First-principles data

With DFT (r2SCAN), we obtain for AlP (aluminum monophosphide) [P4_2/mnm] (biaxially strained by -1.5% in the (100) plane) a volume of 21 Å³/atom.

Measurements on Al (Fm-3m) find a volume of 16.60 Å³/atom (diffraction). Calculations on Al (aluminium) [Cmcm] with DFT (r2SCAN) yield a volume of 17 Å³/atom.

Calculations on CdCuOS [P4/nmm] (biaxially strained by -0.75% in the (100) plane) with PBEsol+DMFT yield a largest lasting moment of a d shell in the paramagnet of 0.717 μB and a largest instantaneous moment of a d shell of 0.880 μB.

With DFT (r2SCAN), we obtain for LiPtH [P4/mmm] a density of states within about 0.2 eV of the Fermi level of 0.138 states/eV per atom, a Drude plasma energy (mean over directions) of 6.365 eV, a Drude plasma energy (in the basal plane) of 6.783 eV, a Drude plasma energy (along c) of 5.432 eV, a resistivity times mean free path, ρλ (mean over directions) of 13.61 10⁻¹⁶ Ω m² and a resistivity times mean free path, ρλ (in the basal plane) of 12.76 10⁻¹⁶ Ω m².